BiAlSCl4 (I-4): calculated and measured properties

### Volume
| source | value | notes |
|---|---|---|
| r²SCAN+rVV10 | 27.3 Å³/atom | calculated |
| experiment | 27.54 Å³/atom | diffraction |